First-principles data

monoclinic Sn7GeAs8Se8 in P2, monoclinic, under 4 GPa pressure; rVV10; V/N 26.6 Å³ per atom
rhombohedral CsBiS2 in R3m, rhombohedral; PET-OMat-S (machine-learned potential) (remark: without LO-TO splitting); ω_max(Γ) 242 cm⁻¹
monoclinic Ba2YAg5S6 in C2/m, monoclinic; r2SCAN; lowest zone-center optical phonon frequency (negative if imaginary) 31.97 cm⁻¹; orientationally averaged electronic relative permittivity ε_r,∞ 6.449; n_avg (long-wavelength limit, mean over directions) 2.539
SbAuNiSn in P3m1; HSE06 (remark: without LO-TO splitting); ω_max(Γ) 214 cm⁻¹
TaVB4 in P6/mmm, 2 + 2 superlattice; HISS+SOC; DOS near E_F (about ±0.4 eV) 0.276 states/eV per atom
orthorhombic NaBiHf2O6 in Imm2, orthorhombic, under uniaxial strain of -2% in the [001] direction; PBEsol (remark: without LO-TO splitting); ω_max(Γ) 792 cm⁻¹
monoclinic ZrTi3N4O2 in Cm, monoclinic; PBEsol; harmonic mean of the directional hole effective masses 0.351 mₑ; Voigt–Reuss–Hill shear modulus 95.96 GPa; E_Hill 245.1 GPa; ω_max(Γ) of the simulation cell 701.8 cm⁻¹; Poisson's ratio (Hill) 0.277; longitudinal wave speed c_L in a polycrystal 8.122 km/s
tetragonal AgAl3P2Te2 in P-4m2, tetragonal; PET-MAD-S 1.6 (machine-learned potential); lowest zone-center optical phonon frequency (negative if imaginary) 33.09 cm⁻¹; isotropic average of the lattice thermal conductivity tensor at room temperature 3.325 W m-1 K-1; 300 K lattice thermal conductivity (LTC) transverse to the c axis 4.501 W m-1 K-1; κ_L along the c axis at room temperature 0.971 W m-1 K-1; orientation-averaged phonon thermal conductivity at room temperature for isotopically pure material 3.347 W m-1 K-1
CdI2-type HfS2, under 2 GPa pressure; rVV10; lowest zone-center optical phonon frequency (negative if imaginary) 144.0 cm⁻¹
tetragonal BaMn2Sb2 in I4/mmm, tetragonal, uniaxial [100] strain of +3%, laterally clamped; PBEsol+DMFT (remark: not the ground state); theoretical band gap 0.00 eV [measured: unstrained BaMn2Sb2 (tetragonal ThCr2Si2-type, I4/mmm): band gap 0.41 eV (four-probe electrical resistivity)]
Ga3P2Sb in I-4m2, +0.8% biaxial strain in the (001) plane; HSE06; theoretical band gap 1.21 eV [measured: Ga3P2Sb (alloy, F-43m): band gap 1.65 eV (film)]
ZrTi2PtO in I4/mcm; r2SCAN; DOS near E_F (about ±0.2 eV) 0.709 states/eV per atom
orthorhombic TaMoW6 in Cmmm, orthorhombic; PBEsol; lowest zone-center optical phonon frequency (negative if imaginary) 138.9 cm⁻¹; electron-phonon coupling constant λ 0.224; mean free path of electrons at room temperature 21.52 nm
Hf2GaN in P63/mmc, +1.5% uniaxial strain along [1-100]; r2SCAN (remark: doubtful); DOS near E_F (about ±0.2 eV) 0.290 states/eV per atom
Cd3ZnO4 in Pm, +5.4% shear strain between [001] and [010]; PET-OMAD-S (machine-learned potential); elastic strain energy 2.297 meV per atom; shearing stress (τ) 0.962 GPa
Ge3Si4 in R3m; HSE12s; theoretical E_g^dir 1.524 eV
VSnS2Se2 in P-3m1, +1% biaxial strain in the (0001) plane; HSE06+D3(BJ); V/N 20.9 Å³ per atom
ZrMo2N in P4/nmm; LDA; DOS near E_F (about ±0.2 eV) 0.544 states/eV per atom
Ti4Ni4In2BiSb in I-4; SOGGA11; V/N 18.7 Å³ per atom
tetragonal CaLaPrZn in I4/mmm, tetragonal; PBEsol+U; DOS near E_F (about ±0.2 eV) 1.928 states/eV per atom; spin polarization near the Fermi level 60.84 %; largest atomic spin magnetic moment 2.442 μB
Ga2CS in P-4m2, on the lattice of Al2CS; HSE06; theoretical band gap 1.06 eV
monoclinic Na2Ga2OSe3 in C2, monoclinic; PBEsol; lowest zone-center optical phonon frequency (negative if imaginary) 60.24 cm⁻¹; orientationally averaged electronic relative permittivity ε_r,∞ 5.332; n_avg (long-wavelength limit, mean over directions) 2.309
orthorhombic Nb2PdSi2 in Immm, orthorhombic, under uniaxial strain of -0.75% in the [100] direction; HSE12s; theoretical band gap 0.00 eV
hexagonal NiCu in P-6m2, hexagonal, cell parameters taken from PdCu; SCAN; DOS near E_F (about ±0.2 eV) 0.857 states/eV per atom; average band velocity magnitude at E_F 4.372 10⁵ m/s; spin polarization near the Fermi level -60.70 %; largest atomic spin magnetic moment 0.777 μB
tetragonal WMoPd4 in P4/mmm, tetragonal; EAM (force field); bulk modulus K 145 GPa
NbW2Ir3 in P4/mmm; rev-vdW-DF2 (remark: doubtful: it includes the strain energy of another functional's geometry); heat of formation -0.37 eV per atom
wurtzite MgS; LDA; ω_max(Γ) of the simulation cell 354.9 cm⁻¹
NbCo3Si4 in R3; r2SCAN; density 6.503 g/cm³; average nearest-neighbor distance ⟨d_NN⟩ 2.317 Å; unit-cell parameter a 6.407 Å; c-axis lattice parameter 8.232 Å; mean distance between the niobium site and the 13 closest atoms 2.671 Å
trigonal Ca2SF2 in P-3m1, trigonal; r2SCAN; unit-cell parameter a 3.916 Å; c-axis lattice parameter 6.498 Å; density 2.890 g/cm³; average nearest-neighbor distance ⟨d_NN⟩ 2.435 Å; mean S–neighbor distance (6 nearest neighbors) 2.817 Å
Ge3Ga3Sb3SeS2 in P31m, +2% uniaxial strain along [11-20]; rVV10; V/N 27.3 Å³ per atom
beta-Nb2N in P-31m, trigonal; LDA; V/N 13.0 Å³ per atom
rhombohedral Pb5Se4Te in R-3m, rhombohedral, ε_biax = +2% in the (0001) plane; PBEsol (remark: without LO-TO splitting); ω_max(Γ) 139 cm⁻¹